According to SevenNet-l3i5 (machine-learned potential), cubic ordered Al0.25In0.75P [No. 215] has a V/N of 25 Å3/atom.
According to DFT-PBEsol, B2 RuGa has a V/N of 13 Å3/atom. In experiments on it, the volume is 13.64 Å³/atom (diffraction).